DFT results

CoMoN2 [P63/mmc, hexagonal], on the lattice of CdMoN2 | AM05 | density of states within about 0.2 eV of the Fermi level 0.799 states/eV per atom | spin polarisation near the Fermi level -86.73 % | largest spin moment on one atom 2.374 μB
W2SnP [P4mm, tetragonal] | PET-OMAD-S (machine-learned potential) | formation energy 0.0 eV per atom
Ag2GeTe3 [Imm2, orthorhombic], on the lattice of Ag2SiTe3 | DFT (PBEsol) | density of states within about 0.2 eV of the Fermi level 0.198 states/eV per atom
rubidium hexafluorotantalate (RbTaF6) [Fm-3m, cubic], +3% uniaxial strain along [111] | DFT (r2SCAN) (remark: doubtful: two programs disagree under PBEsol) | lowest optical phonon at the zone centre (negative if imaginary) 15.80 cm⁻¹
SbAsP6 [R3] | DFT (LDA) (remark: doubtful: it includes the strain energy of another functional's geometry) | energy of mixing from AsP3 and SbP3 in the R3 structure 9.708 meV/atom
ZrSn7O16 [P1, triclinic] | DFT (PBEsol) (remark: doubtful: the cell isn't fully relaxed) | formation energy -1.9 eV per atom
Pd6Ge2Si [P-6] | hybrid DFT (HSE06) | density of states within about 0.2 eV of the Fermi level 0.164 states/eV per atom
Fr2AsCl5 [I4mm] | DFT (PBEsol) | formation energy -1.4 eV per atom
AgTlTe [Pnma], -0.8% biaxial strain in the (001) plane | hybrid DFT (HSE06) | theoretical smallest direct gap 1.194 eV | energy relative to the unstrained cell 0.391 meV/atom | mean in-plane stress, positive in tension -0.275 GPa
ScAgSe2 [R3m, rhombohedral], +3% uniaxial strain along [0001] | DFT (PBEsol) (remark: without LO-TO splitting) | highest zone-center phonon 280 cm⁻¹
LiAgZnSiSe3Te [P1, triclinic] | DFT (r2SCAN) | formation energy -0.6 eV per atom
YGe3 [Cmcm, orthorhombic] | CHGNet 0.3.0 (machine-learned potential) | volume 21 Å³ per atom
ordered Mg0.5Zn0.5O [P4/mmm, tetragonal], -1% uniaxial strain along [110] | DFT (LDA) | volume 9 Å³ per atom
rock-salt InN [Fm-3m] | hybrid DFT (HSE06) | volume 12 Å³ per atom; vs measured: InN (P63mc): volume = 15.39 Å³/atom (diffraction)
ordered Sn0.6Ge0.4S2 [P-3m1, trigonal], -2.4% biaxial strain in the (0001) plane | r²SCAN+rVV10 | energy relative to the unstrained cell 14.61 meV/atom | mean in-plane stress, positive in tension -4.679 GPa
Sb4S2TeSe3 [Pm] | r²SCAN+D3(BJ) | volume 27 Å³ per atom
Cd2ZnSe3 [Cc, monoclinic] | PET-OMat-S+D3(BJ) (machine-learned potential) | volume 27 Å³ per atom
Hf4CuGeN2 [P-6m2] | DFT (r2SCAN) | density of states within about 0.2 eV of the Fermi level 0.306 states/eV per atom
Sr2Rh [Fm-3m, cubic] | DFT (PBEsol) | density of states within about 0.2 eV of the Fermi level 0.949 states/eV per atom | mean Fermi velocity 3.318 10⁵ m/s | shear modulus (Hill average) 12.81 GPa | Young's modulus (Hill average) 34.22 GPa | elastic constant C11 82.54 GPa | elastic constant C12 10.79 GPa
MgBe2As2 [P-3m1, trigonal] | hybrid DFT (HSE06) | volume 16 Å³ per atom
Sn3PtS4Se4 [P3m1, trigonal] | r²SCAN+D3(BJ) | lattice constant a 7.425 Å | lattice constant c 5.861 Å | density 5.907 g/cm³ | mean distance to the nearest neighbour 2.522 Å
CsScW2O8 [P-3m1, trigonal] | DFT (r2SCAN) | formation energy -2.7 eV per atom
Sr2Pt2GaGe [P4mm, tetragonal] | SevenNet-l3i5 (machine-learned potential) (remark: doubtful: it relaxed to a cell whose proportions differ from the given one's by over 8%) | shear modulus (Hill average) 12.56 GPa | Young's modulus (Hill average) 33.70 GPa | elastic constant C11 72.50 GPa | elastic constant C12 32.09 GPa | elastic constant C13 28.01 GPa | elastic constant C33 32.43 GPa
VAu2 [Immm, orthorhombic] | vdW-DF-cx (remark: not the ground state; doubtful: it relaxed to a cell whose proportions differ from the given one's by over 8%) | volume 16 Å³ per atom; vs measured: VAu2 (Cmcm): volume = 15.93 Å³/atom (diffraction)
Sc2Ru3Ir [R-3m], on the lattice of Sc2Fe3Ir | SevenNet-l3i5 (machine-learned potential) (remark: without LO-TO splitting) | highest zone-center phonon 363 cm⁻¹
LaZr3N4 [Pm-3m, cubic] | DFT (r2SCAN) | volume 14 Å³ per atom
ScNi4Cu [F-43m, cubic], at 2 GPa | hybrid DFT (HSE06) | theoretical band gap 0.0 eV
ordered Ga0.5Al0.5N [P-4m2, tetragonal], +1.6% biaxial strain in the (001) plane | PBEsol on HSE06 bands+SOC | electron mobility at 300 K (mean over directions) 1242 cm²/(V s) | electron mobility at 300 K (in the strained plane, on average) 1239 cm²/(V s) | electron mobility at 300 K (normal to the strained plane) 1248 cm²/(V s) | hole mobility at 300 K (normal to the strained plane) 51.32 cm²/(V s); vs measured: Ga0.5Al0.5N (alloy, P63mc): electron mobility = 74 cm²/(V s) (film, 4.4e+18 carriers per cm³, n-type, Si-In co-doped); Ga0.5Al0.5N (alloy, wurtzite, P63mc): hole mobility = 2.7 cm²/(V s) (film, 2.2e+17 carriers per cm³, p-type, Mg-doped, on AlN/sapphire template)
LaPd3Si [P4mm, tetragonal] | DFT (PBEsol) | formation energy -0.9 eV per atom
CsI2Cl [R-3m, rhombohedral] | r²SCAN+D3(BJ)-ATM | highest zone-centre vibration of the computed cell 183.9 cm⁻¹
CaMg5As4 [P-3m1, trigonal] | DFT (r2SCAN) | elastic Debye temperature 358.6 K
YV2Ga2 [I4/mmm] | DFT (r2SCAN) | density 6.267 g/cm³ | mean distance to the nearest neighbour 2.639 Å | lattice constant a 3.832 Å | lattice constant c 11.92 Å | mean distance from the Ga site to its 5 nearest neighbours 2.563 Å